Simulation summary

HSE06 gives tetragonal Al$_{2}$Se$_{5}$ (I4/m) (-1% isotropic strain within the (001) plane) a calculated band gap of 2.4 eV.
PBEsol gives AgCuAu2 (Pmm2) a calculated band gap of 0.0 eV.
HSE06 gives NaAlS2 (R-3m) (on the lattice of AgAlS2) a calculated band gap of 2.6 eV.
HISS predicts that Sn2Mo2SSe7 (P3m1) (on the lattice of Ti2Mo2SSe7) has a calculated band gap of 0.0 eV.
DD-RSH-CAM+SOC predicts that tetragonal MoWPbSrO$_{8}$ (I$\bar{4}$) (keeping the BaSrWMoO$_{8}$ lattice) has a calculated band gap of 5.7 eV.
HSE06 gives trigonal Al$_{3}$AsSb$_{2}$ (P3m1) a calculated band gap of 1.1 eV.
HSE06 predicts that Sr2MgCdAl8 (Immm) has a calculated band gap of 0.0 eV.
HSE12s predicts that triclinic AlW (P$\bar{1}$) (keeping the WPt lattice) has a calculated band gap of 0.0 eV.
DD-RSH-CAM predicts that tetragonal Y$_{2}$O$_{2}$Te (I4/mmm) (external pressure of 5 GPa) has a calculated band gap of 1.9 eV.
M06-SX gives MgHgSe2 (P4/mmm) a calculated band gap of 0.0 eV.
PBEsol gives orthorhombic ordered PbSe$_{0.25}$Te$_{0.75}$ (Cmmm) a calculated band gap of 0.3 eV.
HSE06 gives orthorhombic Sn$_{7}$C (Pmm2) a calculated band gap of 0.0 eV.
LAK predicts that cubic AlFe$_{2}$Mn (Fm$\bar{3}$m) (keeping the MnFe$_{2}$Ga lattice) has a calculated band gap of 0.0 eV.
As measured, unstrained CuYO2 (phase not stated) has an optical gap of 3.5 eV. r²SCAN+D3(BJ)-ATM predicts that 2H-CuYO$_{2}$ (uniaxial strain ∥ [0001]: +1.6%, transverse dimensions constant) has a calculated band gap of 2.9 eV.
B3PW91 predicts that Cd6SeTe5 (P-4m2) has a calculated band gap of 1.8 eV.
HSE03 gives monoclinic AgAu$_{2}$Cu$_{2}$ (C2/c) (+0.75% isotropic strain within the (001) plane) a calculated band gap of 0.0 eV.
mBEEF gives Au2Sn (I4/mmm) a calculated band gap of 0.0 eV.
DD-r²SCANH gives cubic WN$_{2}$ (Fd$\bar{3}$m) (+1.2% isotropic strain within the (001) plane) a calculated band gap of 1.2 eV.
PBEsol predicts that cubic W$_{2}$Ti (Fd$\bar{3}$m) has a calculated band gap of 0.0 eV.
HSE06 predicts that orthorhombic Na$_{2}$KP (Pmmn) (+1.5% equibiaxial strain in (001), other strain components zero) has a calculated band gap of 0.8 eV.
HISS gives hexagonal RbBrCl$_{2}$ (P6$_{3}$/mmc) a calculated band gap of 4.4 eV.
r²SCAN0 predicts that monoclinic Ga$_{2}$Se$_{2}$S$_{3}$ (C2/m) has a calculated band gap of 2.5 eV.
r²SCAN+SOC gives rhombohedral Bi$_{2}$YLa (R$\bar{3}$m) (-0.5% isotropic strain within the (10$\bar{1}$0) plane) a calculated band gap of 0.0 eV.
HSE06 predicts that tetragonal CoKO$_{2}$ (P4/nmm) (remark: not the ground state) has a calculated band gap of 2.8 eV.
DD-r²SCANH+SOC gives CsLi2F3 (Immm) (on the lattice of RbLi2F3) a calculated band gap of 11.7 eV.
PBEsol predicts that tetragonal MgRbSb (P4/nmm) (external pressure of 0.5 GPa) has a calculated band gap of 1.1 eV.
PBEsol predicts that B1 ZrC (+1.5% isotropic strain within the (110) plane) has a calculated band gap of 0.0 eV.
Experiment gives unstrained MgB2 (P6/mmm) a band gap of 0 eV (a metal, no gap). HSE06 gives AlB2-type MgB$_{2}$ (uniaxial [11$\bar{2}$0] strain of -3%) a calculated band gap of 0.0 eV.
TPSSh gives orthorhombic Al$_{2}$Ga$_{2}$N$_{3}$P (Cmm2) (+1% isotropic strain within the (001) plane) a calculated band gap of 0.7 eV.
In the lab, unstrained CdSe (sphalerite, F-43m) shows a band gap of 1.7 eV (300 K, direct). MN15 predicts that zinc-blende CdSe (uniaxial [111] strain of +3%) has a calculated band gap of 2.4 eV.
HSE06 gives triclinic AlGaZnSe$_{3}$Te (P1) a calculated band gap of 2.6 eV.
r²SCAN predicts that Ra2YPO6 (Fm-3m) has a calculated band gap of 4.9 eV.